Simulation summary

compound & space group & system & method & result & observed \\
\hline
tetragonal Cu$_{4}$KS$_{3}$ & P4/mmm & - & DFT-PBEsol & a-axis lattice constant 3.815 Å; unit-cell parameter c 9.193 Å; crystal density 4.833 g/cm³; ⟨d$_{NN}$⟩ 2.423 Å & a = 3.899 Å, density = 4.565 g/cm³ (tetragonal, X-ray density) \\
trigonal MoW$_{3}$S$_{2}$Se$_{6}$ & P3m1 & - & r2SCAN+D3(BJ) & a-axis lattice constant 3.263 Å; unit-cell parameter c 25.81 Å; crystal density 8.271 g/cm³; ⟨d$_{NN}$⟩ 2.497 Å; d$_{min}$(Se–first shell) 2.517 Å; longest center-to-vertex distance in the Se coordination polyhedron 2.522 Å & - \\
monoclinic NbS & Cm & - & DFT-r2SCAN & a-axis lattice constant 8.633 Å; lattice constant b 3.260 Å; unit-cell parameter c 4.904 Å; crystal density 6.202 g/cm³; ⟨d$_{NN}$⟩ 2.452 Å; interaxial angle β in the conventional cell 104.1 deg & - \\
hexagonal CuScSi & P6$_{3}$/mmc & +1.6% biaxial strain in the (0001) plane & DFT-r2SCAN & a-axis lattice constant 4.102 Å; unit-cell parameter c 6.627 Å; crystal density 4.698 g/cm³; ⟨d$_{NN}$⟩ 2.542 Å; d$_{min}$(Sc–first shell) 2.890 Å; longest center-to-vertex distance in the Sc coordination polyhedron 2.890 Å & unstrained CuScSi (TiNiSi type, Pnma): density = 4.81 g/cm³ (X-ray density, X-ray diffraction) \\